{"formula": "tetragonal NbNi₄", "sg": "I4/m, #87", "xc": "r2SCAN meta-GGA", "formation energy [eV/atom]": -0.2}
{"formula": "orthorhombic Mg₅TiSn₂", "sg": "C222, #21", "case": "on the lattice of Mg5TiAl2", "xc": "DFT (PBEsol)", "lowest zone-center optical phonon frequency (negative if imaginary) [cm⁻¹]": 83.58}
{"formula": "half-Heusler ScPtSn", "experiment": "ScPtSn (P-62c): volume 19.13 Å³/atom (diffraction)", "xc": "PET-MAD-S 1.6 (machine-learned potential)", "mean atomic volume [Å^3/atom]": 22}
{"formula": "Ta2Li", "sg": "P21/m", "case": "at 10 GPa", "xc": "HSE06 hybrid DFT", "lowest zone-center optical phonon frequency (negative if imaginary) [cm⁻¹]": 59.21}
{"formula": "triclinic In₂AuAlSb₂P₂", "sg": "P1, #1", "xc": "PET-OMat-S (machine-learned potential)", "lowest zone-center optical phonon frequency (negative if imaginary) [cm⁻¹]": 40.46}
{"formula": "fluorite-type SrCl2", "sg": "Fm-3m", "experiment": "band gap 7.5 eV", "xc": "GLLB-SC", "computed band gap E_g [eV]": 9.3}
{"formula": "TiCr5", "sg": "C2/m", "case": "-0.8% biaxial strain in the (010) plane", "xc": "r²SCAN+rVV10", "N(E) within ~0.2 eV of E_F [states/eV per atom]": 0.617}
{"formula": "tetragonal Ta₂Sn", "sg": "I4/mmm, #139", "xc": "MACE-MPA-0 (machine-learned potential)", "lowest zone-center optical phonon frequency (negative if imaginary) [cm⁻¹]": 111.9}
{"formula": "tetragonal In₃Ga₂Al₂Sb₇", "sg": "I4̄m2, #119", "xc": "DFT (PBEsol)", "lowest zone-center optical phonon frequency (negative if imaginary) [cm⁻¹]": 29.67}
{"formula": "tetragonal Nb₅Mo₃", "sg": "P4/mmm, #123", "case": "-2% biaxial strain in the (100) plane", "xc": "r2SCAN meta-GGA", "lattice parameter c [Å]": 12.75, "ρ [g/cm³]": 9.425, "mean nearest-neighbour (NN) spacing [Å]": 2.755, "shortest Mo–neighbor distance in the first coordination shell [Å]": 2.745, "maximum first-shell Mo–neighbour separation r_max [Å]": 2.781, "ε_⊥ (normal to the (100) plane) [%]": 1.563}
{"formula": "cubic WO₂ (tungsten dioxide)", "sg": "Fm3̄m, #225", "case": "at 10 GPa", "xc": "DFT (PBEsol)", "remark": "without LO-TO splitting", "highest phonon wavenumber at q = 0 (without LO–TO splitting) [cm⁻¹]": 582}
{"formula": "La2CuGeAl6", "sg": "P4mm", "xc": "WC", "mean atomic volume [Å^3/atom]": 20}
{"formula": "trigonal Be₃Mg₅S₆Se₂", "sg": "P3m1, #156", "xc": "M06-SX", "mean atomic volume [Å^3/atom]": 20}
{"formula": "rhombohedral ZnSe (zinc selenide)", "sg": "R3m, #160", "experiment": "ZnSe (F-43m): volume 22.76 Å³/atom (diffraction)", "xc": "HSE06 hybrid DFT", "mean atomic volume [Å^3/atom]": 23}
{"formula": "Y2La2ON3", "sg": "Pm", "xc": "r2SCAN meta-GGA", "mean atomic volume [Å^3/atom]": 16}
{"formula": "CaBi2O6", "sg": "P-31m", "xc": "DFT (PBEsol)", "CBM effective mass [mₑ]": 0.33}
{"formula": "tetragonal lead titanate", "sg": "P4mm, #99", "case": "+2.25% shear strain between [001] and [100]", "xc": "DD-RSH-CAM", "remark": "doubtful: differences from other cells or methods may come from unequal k-meshes, smearings or other settings", "computed direct band gap [eV]": 4.435}
{"formula": "trigonal Bi₄Sb₂Se₃", "sg": "P3̄m1, #164", "xc": "PET-MAD-S 1.6+D3(BJ) (machine-learned potential)", "mean atomic volume [Å^3/atom]": 30}
{"formula": "tetragonal RhPt₂Zn", "sg": "I4̄m2, #119", "xc": "rev-vdW-DF2", "mean atomic volume [Å^3/atom]": 15}
{"formula": "Y2S", "sg": "P63mc", "xc": "rMS-RPBEl", "formation energy [eV/atom]": -1.3}
{"formula": "tetragonal SrCuO₂", "case": "+2.4% uniaxial strain along [110]", "xc": "MGGAC", "N(E) within ~0.2 eV of E_F [states/eV per atom]": 0.183, "mean Fermi velocity ⟨v_F⟩ [10⁵ m/s]": 6.628}
{"formula": "tetragonal Rh₅Cu", "sg": "P4/mmm, #123", "case": "at 4 GPa", "xc": "r2SCAN meta-GGA", "lowest zone-center optical phonon frequency (negative if imaginary) [cm⁻¹]": 94.24}
{"formula": "rhombohedral CaIn₂TiO₆", "sg": "R3, #146", "case": "at 6 GPa", "xc": "DD-r²SCANH", "computed direct band gap [eV]": 5.465}
{"formula": "trigonal Mg₂Al₂S₃Te₂", "sg": "P3̄m1, #164", "case": "at 3 GPa", "xc": "rVV10", "computed band gap E_g [eV]": 1.9}